First-principles data

Fe3Al2Si4 (Cmcm) / r²SCAN / mean atomic volume 12.2 Å³/atom; vs measured: volume = 12.81 Å³/atom (293 K, diffraction)
monoclinic BaSbS3 (P2_1/c) / vdW-DF-cx / net magnetization 0.00 μB per atom
hexagonal LuFe4B (P6/mmm) / r²SCAN / modulus of elasticity in shear 92 GPa / Young's modulus E 232 GPa
PtIrBr7 (P-1) / r2SCAN+rVV10 / enthalpy of formation -0.34 eV/atom